{"formula": "FeCo4Pd6Cu", "sg": "Pmm2", "xc": "EAM (force field)", "Debye temperature derived from elastic moduli [K]": 335.1}
{"formula": "MgSb₂P₂O₁₀", "sg": "P1, no. 1", "case": "C substituting for P (site 1 of 2), 1-in-6 replacement", "xc": "DFT (LDA)", "calculated largest energy gap near the Fermi level [eV]": 1.429, "calculated energy gap between occupied and unoccupied states [eV]": 0.181}
{"formula": "CaPd₂SiP(1 0 0) slab", "sg": "I4mm, no. 107", "case": "t_film = 4.1 Å", "xc": "DFT (LDA)", "remark": "doubtful: it includes the strain energy of another functional's geometry", "specific surface energy [J/m^2]": 1.29}
{"formula": "CrHfCN", "sg": "Cm", "case": "V substituting for Cr, 1 in 8", "xc": "DFT-HSE06", "remark": "doubtful: the moment doesn't fit the electron count, so bands are partly filled on this k-mesh", "calculated energy gap between occupied and unoccupied states [eV]": 0.000, "net magnetic moment of the simulation cell (spin only) [μ_B]": 1.5, "max. atomic spin moment ms [μ_B]": 2.706}
{"formula": "Fe6CoPtNi4", "sg": "Cm", "case": "neutral Fe vacancy (site 6 of 6), 36-atom cell, from the pure elements", "xc": "DFT-r2SCAN", "formation enthalpy [eV]": 1.67}
{"formula": "intermetallic Au₈AgZn₅", "sg": "I4̄, no. 82", "xc": "DFT (LDA)", "average DOS within approximately ±0.4 eV of the Fermi level [states/eV per atom]": 0.277}
{"formula": "scandium ruthenium phosphide (ScRu₆P₄)", "sg": "P6̄m2, no. 187", "experiment": "a = 6.9, c = 3.625 Å (single crystal, single-crystal X-ray diffraction)", "xc": "DFT-r2SCAN", "unit-cell parameter a [angstrom]": 6.888, "c lattice constant [angstrom]": 3.649}
{"formula": "tungsten platinum germanide (WPt₂Ge₃)", "sg": "Pmc2₁, no. 26", "xc": "DFT-PBEsol", "lowest q = 0 optical phonon frequency ν_opt (minus sign if imaginary) [cm^-1]": 67.24}
{"formula": "hafnium tantalum tin sulfide (Hf₂TaSnS₈)", "sg": "P3m1, no. 156", "case": "neutral S monovacancy (site 7 of 8), supercell size: 48 atoms", "xc": "HSE06+D3(BJ)", "average DOS within approximately ±0.4 eV of the Fermi level [states/eV per atom]": 0.205}
{"formula": "intermetallic Ca₂YPt₉", "sg": "C2/m, no. 12", "case": "Hf substituting for Ca, 1-in-6 replacement", "xc": "DFT-PBEsol", "substitutional energy [eV]": 0.47}
{"formula": "ordered BaPt₂As₀.₇₅P₀.₂₅", "sg": "C222, no. 21", "xc": "PET-MAD-S 1.6 (machine-learned potential)", "heat of formation [eV atom⁻¹]": -0.98}
{"formula": "hcp Ag", "sg": "P63/mmc", "xc": "AM05", "average DOS within approximately ±0.4 eV of the Fermi level [states/eV per atom]": 0.288}